Relaxed structures from a DFT study of interstitial Au in PbS (Fm-3m)

They can include metastable forms and reference structures, such as a clean host or a free molecule. Learned potentials proposed many of the starting structures, and made any amorphous part.

A periodic cell (AuPb27S27, charge +1), relaxed in r2SCAN+rVV10 with forces of up to 0.11 eV/Å left:
55
Lattice="8.9129 0 -8.9129 0 8.9129 -8.9129 8.9129 8.9129 0" pbc="T T T"
S 8.906 8.918 -14.858
S 11.868 11.831 -14.879
S 14.911 14.853 -14.872
Au 13.176 13.563 -13.528
S 8.966 5.943 -11.869
S 11.88 8.846 -11.885
Pb 8.907 8.915 -11.895
Pb 14.863 8.931 -11.877
S 5.951 8.981 -11.879
S 8.858 11.879 -11.881
S 14.844 11.897 -11.902
Pb 17.812 11.868 -11.878
S 11.863 14.873 -11.818
Pb 6.114 6.098 -11.723
Pb 11.739 11.709 -11.703
Pb 8.871 5.934 -8.956
S 11.893 5.956 -9.007
Pb 11.886 8.945 -8.957
S 5.948 11.882 -8.967
S 8.91 2.979 -8.918
S 5.959 5.944 -8.864
S 2.968 8.917 -8.92
Pb 5.932 8.92 -8.919
S 8.917 8.915 -8.913
S 14.857 8.91 -8.917
Pb 17.816 8.925 -8.923
Pb 8.909 11.876 -8.912
S 11.879 11.88 -8.855
Pb 14.861 11.865 -8.931
S 8.917 14.864 -8.911
Pb 11.852 14.858 -8.911
Pb 11.566 6.249 -6.262
Pb 6.114 11.722 -6.081
S 5.96 2.935 -5.968
S 2.956 5.971 -5.958
Pb 2.958 8.906 -5.956
Pb 14.853 8.919 -5.962
S 11.866 9.023 -5.964
Pb 8.914 14.861 -5.976
Pb 2.99 3.018 -5.923
Pb 8.904 2.967 -5.949
Pb 5.892 5.923 -5.938
S 8.821 5.954 -5.936
S 5.94 8.846 -5.947
Pb 8.868 8.945 -5.942
S 8.97 11.881 -5.948
S 2.947 2.94 -2.958
Pb 5.915 3.003 -2.996
Pb 2.975 5.919 -3.022
S 5.962 5.973 -2.953
Pb 8.891 5.957 -2.973
S 8.911 8.914 -2.97
Pb 11.869 8.923 -2.974
Pb 2.971 2.966 -0.014
Pb 5.943 5.956 -0.025

A periodic cell (AuPb27S27, charge -1), relaxed in r2SCAN+rVV10 with forces of up to 0.13 eV/Å left:
55
Lattice="8.9129 0 -8.9129 0 8.9129 -8.9129 8.9129 8.9129 0" pbc="T T T"
S 15.098 14.959 -15.122
S 11.728 11.641 -15.005
Pb 14.86 17.786 -14.872
S 8.911 8.947 -14.847
Au 13.409 13.545 -13.324
S 8.942 5.97 -11.887
S 5.942 8.872 -11.882
Pb 8.929 8.939 -11.895
S 11.884 8.882 -11.882
S 8.893 11.893 -11.882
Pb 11.865 17.779 -11.878
Pb 11.771 11.825 -11.783
S 15.004 11.621 -11.736
Pb 6.177 6.081 -11.643
S 11.615 14.958 -11.642
Pb 8.915 0.019 -8.916
S 8.914 3.035 -8.911
Pb 2.945 5.964 -8.885
S 5.935 5.971 -8.883
Pb 8.915 5.963 -8.9
S 11.886 5.969 -8.935
S 2.982 8.941 -8.917
Pb 5.932 8.933 -8.895
Pb 11.885 8.928 -8.928
S 14.864 8.945 -8.911
S 8.918 8.975 -8.91
Pb 2.966 11.868 -8.921
S 5.949 11.892 -8.933
Pb 8.915 11.912 -8.916
S 11.883 11.895 -8.91
Pb 14.859 11.878 -8.913
S 8.918 14.927 -8.916
Pb 11.681 6.022 -6.133
Pb 6.034 11.823 -6.052
Pb 0.036 5.969 -5.971
Pb 2.962 8.871 -5.954
S 5.908 2.921 -5.916
Pb 2.997 2.963 -5.922
Pb 8.903 2.966 -5.947
S 3.048 5.842 -5.876
Pb 5.932 5.898 -5.929
S 8.89 5.966 -5.939
S 11.889 8.849 -5.939
S 5.944 8.88 -5.941
Pb 8.898 8.918 -5.94
S 8.916 11.893 -5.943
S 5.859 5.841 -3.059
S 2.996 2.919 -3.01
Pb 0.001 2.962 -2.963
Pb 5.917 2.97 -2.998
Pb 2.991 5.898 -2.989
Pb 8.87 5.969 -2.95
Pb 5.942 8.866 -2.975
S 8.914 8.944 -2.962
Pb 5.971 5.967 -0.049

A periodic cell (AuPb27S27, atomic moments summing to 0.5 μB), relaxed in r2SCAN+rVV10:
55
Lattice="8.9129 0 -8.9129 0 8.9129 -8.9129 8.9129 8.9129 0" pbc="T T T"
S 11.846 11.779 -14.897
S 14.98 14.846 -14.933
Pb 14.855 17.805 -14.871
S 8.901 8.942 -14.849
Au 13.161 13.595 -13.568
S 8.951 5.95 -11.868
S 5.95 8.935 -11.879
Pb 8.902 8.917 -11.899
S 11.879 8.852 -11.887
S 14.881 11.832 -11.863
S 8.88 11.878 -11.875
Pb 17.814 11.873 -11.874
Pb 11.869 17.809 -11.884
S 11.806 14.852 -11.756
Pb 6.094 6.045 -11.736
Pb 11.759 11.747 -11.728
Pb 8.868 5.955 -8.96
S 11.907 5.971 -9.017
Pb 11.885 8.955 -8.964
Pb 8.909 0.015 -8.919
S 8.912 3.006 -8.915
Pb 2.941 5.963 -8.905
S 5.959 5.95 -8.877
S 2.98 8.942 -8.923
Pb 5.929 8.919 -8.926
S 14.861 8.93 -8.912
S 8.918 8.952 -8.911
S 5.954 11.879 -8.946
Pb 8.912 11.901 -8.913
S 11.884 11.893 -8.868
Pb 14.865 11.87 -8.928
S 8.925 14.892 -8.903
Pb 11.533 6.251 -6.293
Pb 6.094 11.753 -6.063
S 5.949 2.912 -5.953
Pb 0.006 5.965 -5.972
Pb 2.955 8.9 -5.954
S 11.871 9.004 -5.958
Pb 2.987 3.013 -5.924
Pb 8.905 2.97 -5.944
S 2.979 5.943 -5.934
Pb 5.886 5.913 -5.933
S 8.809 5.968 -5.922
S 5.939 8.85 -5.948
Pb 8.865 8.953 -5.943
S 8.956 11.891 -5.943
S 2.959 2.918 -2.967
Pb 5.914 2.997 -2.997
Pb 2.98 5.913 -3.027
S 5.941 5.938 -2.973
Pb 8.887 5.96 -2.961
Pb 5.943 8.911 -2.968
S 8.913 8.931 -2.968
Pb 2.972 2.969 -0.009
Pb 5.956 5.959 -0.026

A periodic cell (AuPb27S27, charge +1), relaxed in r2SCAN+rVV10:
55
Lattice="8.9129 0 -8.9129 0 8.9129 -8.9129 8.9129 8.9129 0" pbc="T T T"
Pb 11.829 11.881 -17.763
S 8.878 8.916 -14.867
Pb 8.96 11.88 -14.891
Pb 17.737 14.919 -14.876
S 11.872 11.885 -14.846
Pb 14.789 11.878 -14.83
S 14.809 14.862 -14.841
S 8.912 5.937 -11.888
Pb 8.905 8.847 -11.915
S 11.878 8.887 -11.909
S 9.021 11.884 -11.895
Pb 11.89 11.882 -11.937
S 14.809 11.864 -11.907
Pb 17.708 11.879 -11.901
S 11.887 14.886 -11.916
Pb 14.827 14.898 -11.905
S 5.967 8.905 -11.846
Pb 6.346 11.917 -11.475
S 11.878 11.894 -9.07
Pb 11.845 8.856 -8.971
Pb 14.831 11.879 -9.017
Pb 11.847 14.924 -8.993
S 8.889 2.968 -8.921
S 5.923 5.93 -8.898
Pb 8.873 5.947 -8.943
S 11.87 5.947 -8.939
Pb 14.811 6.01 -8.897
Pb 5.902 8.842 -8.908
S 2.952 8.917 -8.936
S 8.896 8.929 -8.922
S 14.837 8.914 -8.905
Pb 8.881 11.874 -8.932
S 8.898 14.831 -8.916
S 5.924 11.881 -8.793
Pb 11.417 11.925 -6.403
S 6.057 2.941 -6.109
S 2.907 5.924 -6.003
Pb 5.886 5.922 -5.952
Pb 11.835 5.996 -5.978
Pb 2.926 8.876 -5.973
Pb 8.845 8.854 -5.966
S 11.822 8.92 -5.999
Pb 14.789 8.909 -5.953
S 8.877 5.938 -5.948
S 5.904 8.86 -5.933
S 8.751 11.889 -5.948
Au 4.413 2.932 -4.482
Pb 2.942 5.931 -3.016
Pb 8.915 6.009 -3.003
Pb 5.904 8.876 -2.999
S 8.907 8.914 -2.977
Pb 11.86 8.917 -3.026
S 5.97 5.915 -2.928
S 2.787 2.97 -2.842
Pb 8.873 8.901 -0.029

A periodic cell (AuPb27S27, charge +1), relaxed in r2SCAN+rVV10:
55
Lattice="8.9129 0 -8.9129 0 8.9129 -8.9129 8.9129 8.9129 0" pbc="T T T"
Pb 17.78 17.771 -17.762
S 9.001 8.898 -14.856
Pb 8.883 11.77 -14.891
Pb 14.751 11.899 -14.892
Pb 11.875 14.816 -14.881
Pb 8.881 5.968 -14.821
S 11.932 11.868 -14.802
S 14.906 14.872 -14.794
Pb 8.854 8.806 -11.975
S 8.99 5.918 -11.858
S 5.986 8.856 -11.852
Pb 11.906 11.808 -11.915
Pb 17.797 11.945 -11.923
Pb 14.776 14.781 -11.901
Pb 11.892 17.777 -11.931
S 11.992 8.863 -11.84
S 8.981 11.699 -11.835
S 14.915 11.824 -11.841
S 11.938 14.788 -11.804
Pb 8.77 14.383 -11.469
S 9.003 8.881 -9.07
Pb 8.895 5.902 -8.998
Pb 5.842 8.863 -8.994
Pb 11.906 8.864 -8.982
Pb 8.904 11.824 -8.96
S 8.975 2.938 -8.867
S 11.929 5.909 -8.856
Pb 14.76 5.886 -8.883
S 3.038 8.885 -8.871
S 14.913 8.887 -8.881
Pb 14.837 11.835 -8.947
S 6.023 11.852 -8.869
S 11.948 11.853 -8.862
Pb 11.922 14.804 -8.922
S 5.987 5.911 -8.848
S 8.974 14.822 -8.767
Pb 8.72 9.304 -6.402
S 8.998 5.778 -6.048
Pb 5.94 5.906 -5.96
Pb 2.974 8.875 -5.976
Pb 14.754 8.895 -6.004
Pb 11.904 11.866 -5.978
S 6.001 2.989 -5.898
S 3.056 5.921 -5.876
S 11.931 8.915 -5.917
S 5.988 8.961 -5.927
S 8.978 11.999 -5.899
Au 9.102 7.447 -4.427
Pb 5.848 2.879 -3.002
Pb 2.978 5.894 -2.995
Pb 5.932 8.858 -3.02
S 3.024 2.924 -2.92
S 6.001 5.857 -2.883
S 9.017 9.094 -2.796
Pb 2.925 2.919 -0.033

A periodic cell (AuPb27S27, atomic moments summing to 0.5 μB), relaxed in r2SCAN+rVV10 with forces of up to 0.23 eV/Å left:
55
Lattice="8.9129 0 -8.9129 0 8.9129 -8.9129 8.9129 8.9129 0" pbc="T T T"
S 14.872 14.809 -14.873
Pb 5.937 8.893 -14.785
S 11.909 11.869 -14.832
Pb 11.892 14.847 -14.848
S 8.93 8.901 -14.699
Pb 3.043 8.896 -11.892
S 5.971 8.921 -11.859
Pb 11.85 11.913 -11.882
S 14.825 11.897 -11.919
Pb 17.802 11.861 -11.877
S 11.869 14.825 -11.868
Pb 14.846 14.797 -11.89
S 8.894 5.918 -11.842
Pb 8.872 8.902 -11.828
S 11.731 8.897 -11.82
S 8.911 11.945 -11.839
Au 16.328 8.946 -10.412
Pb 6.002 8.894 -8.953
Pb 11.916 3.006 -8.91
S 5.98 5.868 -8.938
Pb 8.933 5.904 -8.895
S 11.921 5.905 -8.898
S 3.129 8.888 -8.898
S 8.905 8.918 -8.921
Pb 11.822 8.896 -8.886
Pb 14.872 11.846 -8.939
S 5.982 11.893 -8.921
Pb 8.925 11.892 -8.906
S 11.923 11.873 -8.893
Pb 11.933 14.778 -8.902
Pb 5.963 14.863 -8.919
S 8.979 2.977 -8.846
S 8.975 14.854 -8.844
S 14.691 8.887 -8.731
Pb 0.452 8.873 -8.459
S 6.001 8.881 -6.096
Pb 5.952 5.869 -5.986
Pb 8.935 8.9 -6.003
Pb 5.946 11.904 -5.974
S 5.961 2.959 -5.948
Pb 8.918 3.009 -5.907
S 2.986 5.915 -5.928
S 8.931 5.915 -5.902
Pb 2.986 8.895 -5.927
S 11.912 8.895 -5.915
S 8.934 11.889 -5.907
Pb 11.883 11.855 -5.94
Pb 8.922 14.785 -5.896
Pb 5.472 8.844 -3.447
S 9.097 8.942 -3.135
Pb 5.933 2.981 -2.981
Pb 2.93 5.87 -2.961
S 5.894 5.947 -3.021
Pb 8.9 5.965 -2.952
S 2.972 2.971 -2.95

A periodic cell (AuPb27S27, charge -1), relaxed in r2SCAN+rVV10 with forces of up to 0.17 eV/Å left:
55
Lattice="8.9129 0 -8.9129 0 8.9129 -8.9129 8.9129 8.9129 0" pbc="T T T"
S 9.093 8.917 -15.02
Pb 14.817 11.897 -14.858
S 14.76 14.864 -14.923
Pb 8.882 5.983 -14.819
Pb 8.861 11.849 -14.828
S 11.834 11.897 -14.813
Pb 11.816 14.801 -14.822
Au 7.273 9.01 -13.471
Pb 5.942 5.985 -11.88
Pb 5.931 11.85 -11.898
S 14.869 11.941 -11.901
Pb 17.81 11.88 -11.868
Pb 8.912 14.838 -11.851
S 8.951 5.949 -11.819
S 11.983 8.909 -11.772
S 8.954 11.911 -11.815
Pb 11.902 11.91 -11.848
S 11.885 14.824 -11.848
S 5.729 8.925 -11.653
Pb 9.277 8.874 -11.497
S 15.03 8.894 -9.123
S 8.924 2.986 -8.871
Pb 2.981 5.946 -8.873
S 5.952 5.897 -8.941
S 11.883 5.889 -8.884
Pb 0.048 8.905 -8.948
Pb 11.92 8.887 -8.85
Pb 2.973 11.842 -8.881
S 5.956 11.903 -8.928
Pb 8.917 11.914 -8.861
S 11.899 11.881 -8.869
Pb 14.854 11.905 -8.94
Pb 5.946 14.799 -8.949
S 8.919 14.823 -8.877
Pb 8.919 5.884 -8.847
S 3.039 8.887 -8.822
Pb 5.941 8.907 -8.835
S 9.002 8.906 -8.787
Pb 14.268 8.832 -6.501
S 5.862 3.027 -5.992
S 2.908 5.894 -5.902
Pb 5.905 5.909 -5.944
S 8.849 5.893 -5.901
Pb 3.005 8.904 -5.921
S 5.928 8.94 -5.91
Pb 8.809 8.911 -5.889
S 8.865 11.935 -5.896
Pb 11.827 11.901 -5.914
S 11.639 8.889 -5.749
S 5.954 5.896 -3.003
Pb 5.962 8.909 -3.037
S 8.864 8.93 -2.982
S 2.98 2.992 -2.93
Pb 3.006 5.884 -2.934
Pb 11.805 8.904 -2.901

A periodic cell (AuPb27S27, charge -1), relaxed in r2SCAN+rVV10:
55
Lattice="8.9129 0 -8.9129 0 8.9129 -8.9129 8.9129 8.9129 0" pbc="T T T"
S 9.187 8.832 -15.056
Pb 8.932 5.996 -14.853
S 11.906 11.876 -14.856
S 14.839 14.877 -14.868
Pb 14.886 11.889 -14.821
Pb 11.844 14.825 -14.839
Au 7.275 10.218 -13.53
Pb 5.939 5.995 -11.858
S 8.9 6.049 -11.891
Pb 11.888 5.956 -11.883
S 11.888 8.913 -11.884
Pb 14.865 8.972 -11.908
Pb 11.898 11.919 -11.862
S 14.895 11.943 -11.91
Pb 17.801 11.914 -11.905
S 11.877 14.85 -11.893
Pb 9.044 8.917 -11.743
S 9.047 12.123 -11.745
S 5.735 8.832 -11.606
Pb 11.836 8.908 -8.957
S 14.854 8.879 -8.961
Pb 5.941 2.993 -8.909
S 8.913 2.991 -8.892
Pb 2.978 5.937 -8.902
S 5.936 5.908 -8.921
S 11.866 5.895 -8.923
Pb 8.906 5.96 -8.907
S 2.97 8.858 -8.908
Pb 5.916 8.893 -8.858
S 8.909 8.914 -8.902
S 11.879 11.835 -8.912
Pb 2.973 11.87 -8.909
S 5.935 11.874 -8.889
Pb 8.928 11.919 -8.893
S 8.898 14.849 -8.912
Pb 14.545 8.706 -6.242
S 5.796 3.262 -6.081
Pb 9.032 3.054 -6.019
Pb 3.023 8.894 -5.962
Pb 2.968 2.993 -5.938
S 2.958 5.912 -5.944
Pb 5.942 6.013 -5.936
S 8.9 5.977 -5.946
S 11.828 8.882 -5.932
Pb 8.882 8.974 -5.926
S 8.884 11.94 -5.894
S 6.032 9.03 -5.844
S 2.987 2.987 -2.967
S 5.931 5.973 -2.981
S 8.85 9.037 -3.025
Pb 2.939 0 -2.939
Pb 5.87 3.038 -2.856
Pb 8.924 6.014 -2.95
Pb 0.023 0.002 -0.024
Pb 5.95 5.914 -0.035

A periodic cell (AuPb27S27, charge -1), relaxed in r2SCAN+rVV10 with forces of up to 0.12 eV/Å left:
55
Lattice="8.9129 0 -8.9129 0 8.9129 -8.9129 8.9129 8.9129 0" pbc="T T T"
S 8.864 8.889 -14.863
S 11.871 11.869 -14.855
Pb 17.737 14.901 -14.886
Pb 14.763 11.88 -14.818
S 14.801 14.888 -14.829
Pb 11.909 11.883 -11.96
S 8.921 5.969 -11.893
Pb 8.915 8.874 -11.908
S 11.889 8.859 -11.929
S 9.039 11.893 -11.917
S 14.809 11.869 -11.918
Pb 17.741 11.878 -11.883
S 11.897 14.901 -11.926
Pb 14.824 14.875 -11.902
S 5.976 8.883 -11.836
Pb 6.376 11.907 -11.439
S 11.905 11.884 -9.091
S 11.864 5.966 -8.95
S 2.952 8.892 -8.951
Pb 11.843 8.872 -8.981
Pb 14.844 11.877 -8.981
Pb 11.842 14.902 -8.989
S 8.898 2.974 -8.919
Pb 11.84 2.974 -8.881
Pb 8.874 5.926 -8.939
S 5.924 5.964 -8.892
Pb 14.818 5.99 -8.895
Pb 5.907 8.867 -8.897
S 8.891 8.894 -8.924
S 14.838 8.891 -8.902
Pb 17.789 8.931 -8.938
Pb 8.891 11.884 -8.928
S 8.897 14.877 -8.919
S 5.9 11.89 -8.776
Pb 11.381 11.901 -6.437
S 6.115 2.953 -6.154
Pb 8.932 2.974 -5.976
S 2.886 5.943 -6.014
Pb 5.875 5.897 -5.958
S 8.863 5.965 -5.952
Pb 11.827 5.962 -5.984
Pb 2.922 8.89 -5.98
Pb 8.831 8.87 -5.973
S 11.796 8.893 -6.016
Pb 14.796 8.942 -5.95
S 5.887 8.848 -5.923
S 8.721 11.881 -5.913
Au 4.418 2.936 -4.479
Pb 2.942 5.899 -3.024
Pb 8.919 5.989 -2.996
Pb 5.914 8.895 -2.988
S 8.914 8.892 -2.978
Pb 11.866 8.946 -3.016
S 5.988 5.933 -2.912
S 2.741 2.964 -2.784

A periodic cell (AuPb27S27, charge -1), relaxed in r2SCAN+rVV10 with forces of up to 0.14 eV/Å left:
55
Lattice="8.9129 0 -8.9129 0 8.9129 -8.9129 8.9129 8.9129 0" pbc="T T T"
S 8.948 8.876 -14.904
S 11.855 11.903 -14.881
Pb 14.888 17.779 -14.853
Pb 14.79 11.883 -14.809
S 14.886 14.88 -14.829
S 9.122 11.861 -12.123
Pb 8.916 8.862 -11.955
S 8.955 5.958 -11.912
Pb 11.896 5.976 -11.867
Pb 2.984 8.867 -11.853
S 5.97 8.868 -11.869
S 11.919 8.889 -11.86
Pb 14.867 8.92 -11.876
Pb 11.95 11.884 -11.932
Pb 14.863 14.822 -11.882
S 11.924 14.881 -11.857
Pb 8.935 2.97 -11.834
Pb 5.99 11.865 -11.835
S 14.956 11.866 -11.808
Pb 8.335 11.798 -9.505
S 12.077 11.893 -9.088
Pb 8.879 5.966 -8.959
S 8.841 8.928 -8.996
S 8.863 14.927 -8.97
Pb 5.989 2.97 -8.914
S 8.919 3.017 -8.911
Pb 11.799 2.982 -8.888
S 5.926 5.963 -8.88
S 11.863 6.003 -8.875
Pb 14.801 5.961 -8.926
S 2.933 8.875 -8.878
Pb 5.879 8.865 -8.922
S 14.817 8.87 -8.883
Pb 11.853 8.965 -8.919
Pb 11.834 14.826 -8.925
S 5.713 11.865 -8.716
Au 10.242 11.988 -7.559
Pb 8.941 2.978 -6.036
S 8.948 6.009 -5.974
Pb 11.865 5.95 -5.961
Pb 8.908 8.965 -5.979
Pb 8.908 14.827 -6.001
S 3.035 5.974 -5.882
Pb 5.958 5.983 -5.939
Pb 2.972 8.907 -5.947
S 5.967 8.893 -5.919
S 11.937 8.924 -5.887
S 6.046 2.978 -5.837
S 8.709 11.898 -5.732
Pb 3.333 2.955 -5.579
Pb 8.912 5.962 -3.03
S 8.954 8.867 -3.023
S 3.087 2.973 -2.868
S 5.986 5.949 -2.943
Pb 8.882 8.884 -0.043

A periodic cell (AuPb27S27, charge -1), relaxed in r2SCAN+rVV10:
55
Lattice="8.9129 0 -8.9129 0 8.9129 -8.9129 8.9129 8.9129 0" pbc="T T T"
S 15.082 14.948 -15.121
S 11.749 11.644 -14.988
Pb 14.851 17.777 -14.873
S 8.908 8.938 -14.849
Au 13.449 13.64 -13.29
S 8.966 5.978 -11.893
S 5.954 8.863 -11.871
S 11.893 8.891 -11.884
Pb 8.945 8.952 -11.902
S 8.898 11.902 -11.881
Pb 11.868 17.777 -11.888
S 14.987 11.616 -11.754
Pb 11.797 11.837 -11.82
S 11.616 14.946 -11.661
Pb 6.232 6.108 -11.596
S 8.914 3.029 -8.912
Pb 2.939 5.96 -8.893
S 5.935 5.979 -8.861
Pb 8.932 5.96 -8.895
S 11.886 5.965 -8.942
S 2.979 8.939 -8.919
Pb 11.888 8.929 -8.936
Pb 17.815 8.931 -8.924
Pb 5.925 8.951 -8.882
S 8.921 8.973 -8.905
S 14.859 8.95 -8.902
S 5.947 11.903 -8.928
Pb 8.908 11.914 -8.919
S 11.88 11.89 -8.924
Pb 14.852 11.864 -8.915
S 8.91 14.921 -8.916
Pb 11.681 6.002 -6.146
Pb 8.897 2.948 -5.955
Pb 0.023 5.962 -5.974
Pb 2.953 8.86 -5.959
Pb 6.005 11.838 -6.03
S 5.904 2.924 -5.919
Pb 2.992 2.953 -5.921
S 3.031 5.818 -5.884
Pb 5.916 5.895 -5.915
S 8.885 5.964 -5.941
S 11.883 8.821 -5.945
S 5.943 8.892 -5.932
Pb 8.89 8.931 -5.938
S 8.903 11.891 -5.946
S 2.994 2.923 -3.01
Pb 5.91 2.963 -3.004
S 5.863 5.822 -3.049
Pb 2.998 5.895 -2.996
Pb 5.945 8.863 -2.969
S 8.924 8.949 -2.966
Pb 8.913 11.867 -2.974
Pb 8.871 5.972 -2.947
Pb 2.958 2.946 -0.015
Pb 5.965 5.972 -0.04

A periodic cell (AuPb64S64, atomic moments summing to 0.4 μB), relaxed in r2SCAN+rVV10:
129
Lattice="-11.8838 0 11.8838 0 11.8838 11.8838 -11.8838 11.8838 0" pbc="T T T"
S -5.94 5.939 2.934
Pb -2.974 0.04 3.003
S -2.974 2.972 2.974
S -8.908 8.907 2.963
S -11.882 11.883 2.974
Pb -11.798 8.911 3.059
S -5.936 8.91 5.735
Pb -9.014 8.911 5.845
S -5.952 2.964 5.926
S -8.93 5.94 5.928
Pb -5.953 5.889 5.884
S -2.986 5.94 5.949
Pb -0.013 5.943 5.944
S -11.894 8.909 5.947
Pb -11.901 11.906 5.945
S -8.929 11.879 5.927
S -11.893 14.854 5.939
Pb -8.928 14.857 5.928
Pb -2.978 2.975 5.951
Pb -14.868 8.911 6.037
S -14.87 11.887 5.963
Pb -6.422 8.878 8.434
S -2.82 8.92 8.744
S -8.93 2.964 8.905
Pb -5.96 2.994 8.895
S -11.922 5.942 8.917
Pb -8.972 5.891 8.904
S -6.001 5.975 8.854
Pb -2.986 5.952 8.913
Pb -11.995 8.914 8.914
S -9.121 8.912 8.921
S -17.843 11.909 8.896
Pb -14.878 11.907 8.92
S -11.919 11.89 8.914
Pb -8.961 11.922 8.904
S -5.995 11.869 8.86
Pb -2.988 11.882 8.912
Pb -5.961 14.823 8.894
S -14.869 14.875 8.913
Pb -11.907 14.861 8.907
S -8.931 14.856 8.905
S -11.906 17.827 8.916
S -14.923 8.917 8.964
Au -4.468 8.953 10.388
S -17.777 8.911 11.817
Pb -11.854 0.042 11.882
S -11.884 2.972 11.882
Pb -8.907 2.974 11.88
S -14.853 5.929 11.889
Pb -11.9 5.933 11.887
S -8.909 5.938 11.871
Pb -5.944 5.951 11.871
Pb -20.702 8.91 11.87
Pb -14.85 8.909 11.893
S -11.924 8.91 11.881
Pb -9.022 8.912 11.869
S -20.778 11.886 11.87
Pb -17.82 11.906 11.862
S -14.852 11.902 11.888
Pb -11.897 11.888 11.884
S -8.91 11.884 11.871
Pb -5.944 11.88 11.867
S -2.931 11.861 11.925
S -11.884 14.848 11.881
Pb -8.907 14.843 11.878
S -5.945 14.838 11.87
Pb -2.967 14.821 11.889
S -17.828 14.87 11.87
Pb -14.852 14.876 11.887
Pb -11.843 17.775 11.883
S -8.892 17.819 11.87
S -14.813 17.851 11.93
S -11.695 20.794 11.88
S -6.113 8.913 12.035
Pb -14.396 20.763 12.345
Pb -17.824 8.913 14.744
Pb -14.854 5.934 14.841
Pb -8.913 5.941 14.844
S -14.858 8.911 14.816
Pb -20.795 11.906 14.839
S -17.826 11.888 14.82
Pb -14.856 11.886 14.842
Pb -8.913 11.876 14.843
S -5.943 11.887 14.838
S -8.916 14.847 14.847
Pb -5.949 14.846 14.832
S -20.801 14.852 14.848
Pb -17.834 14.86 14.834
S -17.824 17.825 14.834
Pb -8.912 17.795 14.842
Pb -11.882 2.975 14.858
S -11.886 5.944 14.855
Pb -11.884 8.912 14.859
S -8.917 8.907 14.857
S -11.886 11.882 14.854
S -14.858 14.848 14.857
Pb -11.881 14.847 14.858
Pb -14.857 17.776 14.897
S -11.881 17.826 14.86
Pb -17.823 20.799 14.947
S -14.861 20.795 15.045
Pb -14.871 8.914 17.717
S -11.885 8.909 17.823
Pb -8.929 8.91 17.813
Pb -17.837 11.925 17.779
S -14.869 11.887 17.83
Pb -11.898 11.877 17.826
S -8.925 11.879 17.815
Pb -5.955 11.887 17.823
Pb -14.864 14.845 17.835
S -11.894 14.849 17.823
Pb -8.93 14.846 17.81
S -17.836 14.855 17.81
S -20.809 17.825 17.816
Pb -17.842 17.818 17.826
S -14.871 17.822 17.849
Pb -11.898 17.798 17.829
S -17.828 20.792 17.847
S -11.901 11.89 20.797
Pb -8.917 11.886 20.785
S -14.869 14.842 20.796
Pb -11.909 14.848 20.792
Pb -20.799 17.818 20.783
S -17.846 17.821 20.778
Pb -14.882 17.802 20.806
Pb -23.676 20.8 20.801
S -20.776 20.793 20.797
Pb -17.851 20.801 20.775
Pb -17.818 17.803 23.743
